Within r2SCAN-L, intermetallic Hf4Zn2Sn5 (P2/m, no. 10) is found to have an electronic density of states near the Fermi level (within about 0.4 eV) of 0.555 states/eV per atom.

rubidium magnesium copper telluride (RbMgCuTe2) (I-4m2, no. 119) was studied in TM, where its atomic volume equals 28.7 A^3/atom.

Within HISS, Cs2K2Mg4Sb3As (I4mm, no. 107) is found to have an elastic stiffness constant C13 of 11.75 GPa, an elastic stiffness constant C33 of 21.36 GPa, an elastic stiffness constant C44 of 8.33 GPa, a ν_H of 0.233, a polycrystalline longitudinal sound velocity of 3.182 km/s and a transverse elastic wave velocity in the polycrystal of 1.878 km/s.

In the lab, unstrained NbSe2 (P-6m2) shows a volume of 21.56 Å³/atom (diffraction). niobium selenide (NbSe2) (P6_3/mmc, no. 194) ((0001)-plane biaxial strain: -3%) was studied in GFN1-xTB (tight binding), where its atomic volume equals 16.7 A^3/atom.

FeCo8 (I4/mmm) (-0.8% uniaxial strain along [100]) was studied in DFT-r2SCAN, where its magnetization M equals 1.89 μB/atom.

yttrium palladium copper silicide (YPd4Cu2Si) (R-3m, no. 166) was studied in DFT-r2SCAN, where its formation energy from the elements equals -0.53 eV per atom.

Rb2HCl (P4/mmm) was studied in rVV10, where its lowest optical phonon frequency at Γ (imaginary shown as negative) equals 34.96 cm^-1.

Within MACE-MPA-0 (machine-learned potential), cadmium magnesium oxide (CdMg3O4) (Pmm2, no. 25) is found to have an atomic volume of 13.3 A^3/atom.